First-principles data

Compound & Symmetry & Case & Method & Remark & Result & lab value \\
\hline
VFeSb & P63/mmc & - & DFT-PBEsol & - & ΔH$_f$ 0.0 eV per atom & - \\
Zn$_2$MgSe$_3$ & Cmc2$_1$, #36 & with the lattice vectors of MgZn$_2$S$_3$ & hybrid DFT (HSE06) & - & calculated band gap 3.6 eV & - \\
AgNiTi$_2$ & Fm$\bar{3}$m, #225 & with the lattice vectors of Sc$_2$NiAg & hybrid DFT (HSE06) & - & calculated band gap 0.0 eV & - \\
CrB-type VB & Cmcm & - & PBEsol+DMFT & - & largest screened d-shell local moment in the paramagnetic phase 0.055 Bohr magnetons; max. instantaneous d moment 1.764 Bohr magnetons; mass enhancement m*/m 1.178 & - \\
Zn$_4$La$_4$AsP$_3$ & Imm2, #44 & - & PET-OMat-S (machine-learned potential) & - & bulk modulus 75 GPa & - \\
Bi$_2$GaInS$_2$ & Cm, #8 & sheared by +2.25% between the [001] and [010] axes & r2SCAN+D3(BJ) & - & calculated min. direct gap 0.652 eV & - \\
SnAu$_2$Sr & R$\bar{3}$m, #166 & - & SCAN & - & DOS within ~0.2 eV of E$_F$ 0.370 states/eV per atom; average Fermi velocity 9.485 10⁵ m/s & - \\
Al$_3$Co$_2$Mn & P4/mmm, #123 & - & DFT (r2SCAN) & doubtful & magnetic moment per atom 0.3 Bohr magnetons per atom & - \\
Ag2HgSiS3Se & Cm & - & SevenNet-0 (machine-learned potential) & - & lowest zone-center optical phonon frequency (negative if imaginary) 23.21 cm-1 & - \\
AlGa$_2$AgGd & I$\bar{4}$m2, #119 & - & hybrid DFT (HSE06) & - & aggregate shear-wave velocity V$_S$ 2.766 km s⁻¹; Debye temperature (elastic) 339.5 K & - \\
Au$_3$Pt & C2/m, #12 & +1.2% biaxial strain parallel to (001) & r2SCAN+SOC & - & DOS within ~0.2 eV of E$_F$ 0.386 states/eV per atom; average Fermi velocity 7.340 10⁵ m/s & - \\
InZr$_2$N & R$\bar{3}$m, #166 & - & hybrid DFT (HSE06) & doubtful: it includes the strain energy of another functional's geometry & ΔH$_f$ -1.2 eV per atom & - \\
Sc$_2$RbBr$_7$ & Cmmm, #65 & - & MS0 & doubtful & hole effective mass (harmonic mean over directions) 1.553 m₀ & - \\
MgSiO3 post-perovskite & Cmcm & +1% uniaxial strain along [010] & DFT (r2SCAN) & without LO-TO splitting & top zone-centre optical mode 828 cm-1 & unstrained MgSiO3 (R-3): highest zone-centre phonon = 802 cm⁻¹ (powder, 293 K, Raman spectroscopy) \\
LaNaSSe & R3m, #160 & - & PET-OMat-S (machine-learned potential) & - & elastic modulus C$_{44}$ 16.07 GPa; ν (Hill average) 0.256; longitudinal sound velocity v$_l$ (polycrystalline) 3.849 km s⁻¹; aggregate shear-wave velocity V$_S$ 2.206 km s⁻¹; Debye temperature (elastic) 242.1 K & - \\
VRuCo2 & P4/mmm & - & DFT-PBEsol & without LO-TO splitting & top zone-centre optical mode 247 cm-1 & - \\
L12-ordered CoNi$_3$ & - & +0.8% biaxial strain parallel to (001) & DFT-PBEsol & - & DOS within ~0.2 eV of E$_F$ 1.518 states/eV per atom; average Fermi velocity 2.201 10⁵ m/s; degree of spin polarisation around E$_F$ -79.01 %; largest atomic spin magnetic moment 1.709 Bohr magnetons; energy difference ΔE with respect to the unstrained lattice 1.337 meV atom⁻¹; ⟨σ$_∥$⟩ (tension positive) 2.348 GPa & unstrained CoNi3 (alloy, Fm-3m): ordered moment = 1.9 μB (for Co, neutron diffuse scattering) \\
Ta$_2$AsP & Pmc2$_1$, #26 & with the lattice vectors of Mo$_2$AsP & DFT-PBEsol & - & calculated band gap 0.0 eV & - \\
ZrAg$_3$KSe$_4$ & P$\bar{4}$3m, #215 & +1.6% [110] uniaxial strain & PET-OMat-S (machine-learned potential) & - & energy difference ΔE with respect to the unstrained lattice 0.288 meV atom⁻¹; uniaxial stress (tension positive) 0.181 GPa & - \\
LiFeI4 & I-4 & - & hybrid DFT (HSE06) & doubtful & hole effective mass (harmonic mean over directions) 1.578 m₀ & - \\
Ti4CO & P2/m & - & WC & - & DOS within ~0.2 eV of E$_F$ 0.971 states/eV per atom & - \\
Ga2NP & R3m & - & DFT (r2SCAN) & - & atomic volume 16 A^3/atom & - \\
fluorite calcium difluoride & - & sheared by +2.25% between the [110] and [001] axes & hybrid DFT (HSE06) & - & lowest zone-center optical phonon frequency (negative if imaginary) 238.8 cm-1 & - \\
Ca4La3YZn4 & Cm & - & DFT (LDA) & doubtful: it includes the strain energy of another functional's geometry & formation energy referenced to the I4mm phases of CaLaZn and CaYZn 5.609 meV atom⁻¹ & - \\